Formula	Space group	Case	Theory	Remark	Result	experiment
Mg2MnNi intermetallic	P63cm, #185	-	PBE	-	lattice constant a 7.650 Å; lattice constant c 7.710 Å	-
molybdenum cobalt nickel silicide (MoCoNiSi3)	R3m, #160	+0.8% biaxial strain in the (0001) plane	PBEsol	-	lattice constant a 3.808 Å; lattice constant c 19.39 Å; density 6.092 g/cm³; mean distance to the nearest neighbour 2.341 Å; shortest distance from Ni to its first shell of neighbours 2.334 Å; longest distance from Ni to its first shell of neighbours 2.502 Å	-
Ni3AuGe6	R-3m	-	PBE	-	lattice constant a 3.964 Å; lattice constant c 35.80 Å	-
marcasite-type RuSb2	-	+1.2% biaxial strain in the (001) plane	PBE	-	lattice constant a 6.090 Å; lattice constant b 6.824 Å; lattice constant c 3.205 Å; density 8.592 g/cm³; mean distance to the nearest neighbour 2.679 Å; shortest distance from Ru to its first shell of neighbours 2.679 Å	RuSb2 (Pnnm): a = 5.951, b = 6.674, c = 3.179 Å (X-ray diffraction, on the paper's own axes); unstrained RuSb2 (loellingite, Pnnm): density = 9.063 g/cm³ (298 K)
sodium lanthanum titanium oxide (NaLaTi2O6)	Fm-3m, #225	at 3 GPa	r2SCAN	-	lattice constant a 7.712 Å; density 5.121 g/cm³; mean distance to the nearest neighbour 2.088 Å; shortest distance from O to its first shell of neighbours 1.928 Å; longest distance from O to its first shell of neighbours 1.928 Å; change in volume -1.462 %	-
ordered LiTa0.5Nb0.5O3	C2, #5	+2.4% uniaxial strain along [010]	PBEsol	-	lattice constant a 4.998 Å; lattice constant b 9.825 Å; lattice constant c 5.042 Å; density 5.246 g/cm³; mean distance to the nearest neighbour 1.973 Å; shortest distance from Li to its first shell of neighbours 2.047 Å	-
cesium gold telluride (CsAuTe)	Pmma, #51	-	PBEsol	doubtful	lattice constant a 5.924 Å; shortest distance from Au to its first shell of neighbours 2.613 Å; longest distance from Au to its first shell of neighbours 2.613 Å	a = 6.211, b = 5.327, c = 7.172 Å (diffraction, on the paper's own axes)
FeOCl	P2/c, #13	-1% uniaxial strain along [100]	rVV10	-	lattice constant a 3.376 Å; lattice constant b 7.825 Å; lattice constant c 4.945 Å; density 3.674 g/cm³; mean distance to the nearest neighbour 2.067 Å; shortest distance from Cl to its first shell of neighbours 2.366 Å	unstrained FeOCl (Pmmn): density = 3.606 g/cm³ (single crystal, X-ray density)
LiCuInGaO4	P3m1	-	PBE	-	lattice constant a 3.183 Å; lattice constant c 11.55 Å; density 5.227 g/cm³; mean distance to the nearest neighbour 1.890 Å	-
lanthanum yttrium aluminum oxide (LaYAl2O6)	I-42m, #121	-0.8% biaxial strain in the (001) plane	PBEsol	-	lattice constant a 5.215 Å; lattice constant c 7.583 Å; density 6.083 g/cm³; mean distance to the nearest neighbour 1.989 Å; shortest distance from O to its first shell of neighbours 1.884 Å; longest distance from O to its first shell of neighbours 1.896 Å	-
α-Zr	P63/mmc	-	PBE	-	lattice constant a 3.232 Å; lattice constant c 5.170 Å; density 6.476 g/cm³; mean distance to the nearest neighbour 3.188 Å	a = 3.23, c = 5.14 Å (α), density = 6.57 g/cm³ (hcp, 293 K)
molybdenum vanadium sulfide (MoVS4)	-	ultrathin sheet	PBEsol	-	lattice constant a 3.139 Å; lattice constant b 5.450 Å; mean distance to the nearest neighbour 2.348 Å; height between the outermost atoms 3.057 Å; shortest distance from Mo to its first shell of neighbours 2.380 Å; longest distance from Mo to its first shell of neighbours 2.385 Å	-
platinum nickel silicide (PtNiSi2)	Pmn21, #31	-1.6% biaxial strain in the (100) plane	PBE	-	lattice constant a 3.586 Å; lattice constant b 5.318 Å; lattice constant c 5.751 Å; density 9.385 g/cm³; mean distance to the nearest neighbour 2.360 Å; shortest distance from Pt to its first shell of neighbours 2.353 Å	-
lithium indium vanadium oxide (LiInV2O7)	C2, #5	-	PBE+U	-	lattice constant a 7.149 Å; lattice constant b 8.766 Å; lattice constant c 5.063 Å; β of the conventional cell 105.2 °	-
gallium aluminum phosphide (Ga2AlP3)	P3m1, #156	-2.4% uniaxial strain along [1-100]	PBEsol	-	lattice constant a 3.796 Å; lattice constant c 9.482 Å; density 3.582 g/cm³; mean distance to the nearest neighbour 2.340 Å; shortest distance from Ga to its first shell of neighbours 2.337 Å; longest distance from Ga to its first shell of neighbours 2.360 Å	-
GeSi2N4	Pm, #6	+0.8% uniaxial strain along [001]	PBEsol	-	lattice constant a 7.751 Å; lattice constant b 2.964 Å; lattice constant c 7.828 Å; density 3.944 g/cm³; mean distance to the nearest neighbour 1.756 Å; shortest distance from Ge to its first shell of neighbours 1.794 Å	-
indium aluminum antimonide (InAl2Sb3)	P3m1, #156	at 4.5 GPa	PBEsol	-	lattice constant a 4.332 Å; lattice constant c 10.61 Å; density 5.142 g/cm³; mean distance to the nearest neighbour 2.626 Å; shortest distance from In to its first shell of neighbours 2.708 Å; longest distance from In to its first shell of neighbours 2.742 Å	-
TaWCN	Cm, #8	+1.5% uniaxial strain along [010]	PBEsol	-	lattice constant a 7.585 Å; lattice constant b 2.964 Å; lattice constant c 5.037 Å; density 15.28 g/cm³; mean distance to the nearest neighbour 2.178 Å; shortest distance from W to its first shell of neighbours 2.184 Å	-
CsSbP2O8	P-3	-	PBEsol	-	lattice constant a 4.853 Å; lattice constant c 9.208 Å; density 3.931 g/cm³; mean distance to the nearest neighbour 1.706 Å; shortest distance from Cs to its first shell of neighbours 3.116 Å; longest distance from Cs to its first shell of neighbours 3.116 Å	a = 4.825, c = 9.226 Å (293 K, diffraction)
Os2B3C	Pmn21, #31	at 8 GPa	PBE	-	lattice constant a 2.823 Å; lattice constant b 8.263 Å; lattice constant c 4.582 Å; density 13.20 g/cm³; mean distance to the nearest neighbour 1.865 Å; shortest distance from B to its first shell of neighbours 1.668 Å	-
HfPtS2Te2	-	ultrathin sheet	PBEsol	-	lattice constant a 3.734 Å; lattice constant b 6.121 Å; mean distance to the nearest neighbour 2.514 Å; height between the outermost atoms 3.339 Å	-
ordered W0.5Mo0.5S2	P-6m2, #187	-	PBE+D3(BJ)	-	lattice constant a 3.152 Å; lattice constant c 12.12 Å; density 6.500 g/cm³; mean distance to the nearest neighbour 2.404 Å; shortest distance from S to its first shell of neighbours 2.400 Å; longest distance from S to its first shell of neighbours 2.407 Å	-
NiCu2Zn intermetallic	P4/mmm, #123	-	PBE	-	lattice constant a 3.605 Å; lattice constant c 3.710 Å; density 8.650 g/cm³; mean distance to the nearest neighbour 2.549 Å	a = 3.635, c = 3.635 Å (diffraction)
B2S2Te	I41md	-3.6% uniaxial strain along [110]	PBE	-	lattice constant a 6.178 Å; lattice constant c 8.783 Å; density 4.232 g/cm³; mean distance to the nearest neighbour 2.005 Å; shortest distance from Te to its first shell of neighbours 2.250 Å; longest distance from Te to its first shell of neighbours 2.250 Å	-